First-principles data

| Crystal | Space group | System | Theory | Theoretical smallest direct gap [eV] | experimental value |
|---|---|---|---|---|---|
| h-boron nitride | - | -1% [11-20] uniaxial strain | GW (G0W0 from PBEsol) | 5.155 | BN (hexagonal layered, P63/mmc): smallest direct gap = 6.36 eV (film, 300 K, photocurrent excitation spectroscopy) |
| YCuTe2 | P3m1 | - | PBEsol | 1.202 | - |
| BaMgTe2O7 | Ama2 | -3% [100] uniaxial strain | PBEsol | 2.114 | - |
| rock-salt BaS | Fm-3m | at 1 GPa | PBEsol0 | 4.023 | BaS (NaCl structure, Fm-3m) at ambient pressure: smallest direct gap = 3.94 eV (2 K, at X) |
| vacancy-ordered double perovskite cesium hexachloroplatinate | - | - | PBEsol | 1.957 | optical gap = 2.16 eV (powder) |
| lithium hydrosulfide (LiHS) | Ama2 | sheared by +6.75% between the [001] and [010] axes | PBEsol | 3.251 | - |
| Ga3AlAs4 | P3m1 | - | PBEsol | 0.576 | Ga0.75Al0.25As (alloy, F-43m): band gap = 1.81 eV (film, 300 K, direct, reflectivity) |
| titanium orthosilicate (TiSiO4) | Cmmm | ε_biax = +1.6% in the (001) plane | GW (G0W0 from LDA) | 2.789 | - |
| AlB4N3As2 | Cm | at p = 3 GPa | HSE06@PBE | 1.627 | - |
| rhombohedral barium titanate | R3m | at p = 15 GPa | GW (G0W0 from LDA) | 3.446 | BaTiO3 (P4mm) at ambient pressure: smallest direct gap = 3.05 eV (298 K, optical absorption) |
| Cd3ZnTe4 | Cm | ε_biax = -1.5% in the (001) plane | HSE06@PBE | 1.454 | - |
| MgCdZn2O4 | Pm | [010] axis strained by +3.6%, remaining dimensions unchanged | PBE | 0.738 | - |
| Ga3AlP4 | Amm2 | at 4.5 GPa | PBE+D3 | 1.636 | - |
| gallium phosphide (GaP) | F-43m | fixed InP cell | HSE06 | 0.526 | unstrained GaP (zincblende, F-43m): smallest direct gap = 2.8 eV (Γ15v to Γ1c) |
| scandium aluminate (ScAlO3) | R-3c | at p = 10 GPa | PBEsol0 | 6.611 | - |
| InGa2N3 | I-4m2 | - | GW (G0W0 from PBE) | 1.449 | - |
| Sc2InAlN4 | Cm | - | PBE | 1.606 | - |
| CsKCl2 | R-3m | ε_biax = +1% in the (0001) plane | GW (G0W0 from PBE) | 7.638 | - |
| Sr2FeI6 | Fm-3m | - | r2SCAN | 1.358 | - |
| MgZnO2 | P3m1 | at p = 10 GPa | PBE | 2.034 | MgZnO2 (alloy, P63mc): band gap = 4.5 eV (film) |
| rock-salt calcium sulfide | Fm-3m | sheared by +2.25% between the [110] and [001] axes | B3PW91 | 5.130 | unstrained CaS (NaCl structure, Fm-3m): smallest direct gap = 5.34 eV (2 K, at X) |
| cadmium chloride (CdCl2) | R-3m | - | PBE0@PBE | 5.685 | band gap = 6.4 eV (single crystal, near-normal-incidence reflectance) |
| LaYLu2O6 | Pm | - | PBEsol | 3.414 | - |
| PbSrZr2O6 | Amm2 | - | HSE06@PBE | 5.057 | - |
| Ba2STe | R-3m | +1.5% biaxial strain in the (0001) plane, other dimensions held | PBEsol+D3 | 1.784 | - |
| Al4TeSe2S | P3m1 | - | PBE+D2 | 1.332 | - |
| GaAl2As3 | Imm2 | at p = 3 GPa | HSE06@PBE | 2.398 | - |
| wurtzite zinc sulfide | - | - | GW (G0W0 from PBE) | 3.409 | band gap = 3.91 eV (2H, 2 K, gap at Gamma) |
| Ga4PAs3 | Pmm2 | - | PBEsol | 0.728 | Ga4PAs3 (alloy, F-43m): band gap = 1.72 eV (film, photoluminescence) |
| CuIn3As2Se2 | P-4m2 | - | HSE06 | 0.487 | - |
| Ba2BiSbO6 | R-3 | - | HSE06@PBE | 4.095 | - |
| Al2SeS | P-6m2 | ε_biax = +2.4% in the (0001) plane | revPBE+D3(BJ) | 1.840 | - |